Calculated properties

Ti5SnN6 (space group C2/m), +3% biaxial strain in the (001) plane; LDA; density of states within about 0.4 eV of the Fermi level: 0.513 states/eV per atom
O2Sn (space group #137); mBJ; mean electron mass: 0.25 m_e; vs lab value: O2Sn (P42/mnm): electron mass = 0.3 m_e (density-of-states)
monoclinic BLiO2, -0.5% isotropic strain within the (001) plane; r²SCAN; lattice constant a: 5.799 Å; lattice constant b: 4.335 Å; lattice constant c: 6.403 Å; density: 2.254 g/cm³; mean distance to the nearest neighbour: 1.493 Å; shortest distance from Li to its first shell of neighbours: 1.927 Å; vs lab value: BLiO2 (monoclinic, infinite BO2 chains, P21/c): a = 5.853, b = 4.346 Å (single crystal, P2_1/c setting, single-crystal XRD, on the paper's own axes); unstrained BLiO2 (P21/c): density = 2.18 g/cm³
8H-CSi, +1.5% isotropic strain within the (0001) plane; GFN1-xTB (tight binding); hole mass (harmonic mean over directions): 0.737 m_e; energy relative to the unstrained cell: 7.600 meV/atom; mean in-plane stress, positive in tension: 7.019 GPa; vs lab value: unstrained CSi (alpha, wurtzite, P63mc): hole mass = 1 m_e (300 K)
CdSeTeZn (space group #160); PET-MAD-S 1.6 (machine-learned potential); energy of formation: -0.69 eV/atom
PtGa (space group P4/mmm); PBE; density: 14.27 g/cm³; mean distance to the nearest neighbour: 2.729 Å; lattice constant a: 3.299 Å; lattice constant c: 2.832 Å; mean distance from the Ga site to its 10 nearest neighbours: 2.750 Å
SrFeCO2 (space group P4/mmm); rev-vdW-DF2; net moment: 0.33 μB/atom
alpha-cristobalite O2Si (space group #92); r²SCAN (remark: doubtful: it includes the strain energy of another functional's geometry); energy of formation: -2.93 eV/atom; vs lab value: formation enthalpy = -909.5 kJ/mol (α-cristobalite, 298 K)
NbSi8Ti3 (space group #25); RPBE; energy of formation: -0.49 eV/atom
YNi2P2 (space group I4/mmm); PBE; volume: 14.2 Å³/atom
TaNbO5 (space group P21/m); PBE0@PBE; calculated smallest direct gap: 5.318 eV
CdInO4Sc (space group #160), -1% isotropic strain within the (11-20) plane; PBE; volume: 14.2 Å³/atom